Computed values

Calculations on BaAg3Cd2(21-32) (P6/mmm) with DFT-r2SCAN yield an electron work function of 3.22 eV.

Calculations on BaV4O9 (P2/c) with r2SCAN+U yield a V/N of 12.0 Å3/atom. Measurements on it find a volume of 11.66 Å³/atom (100 K, diffraction).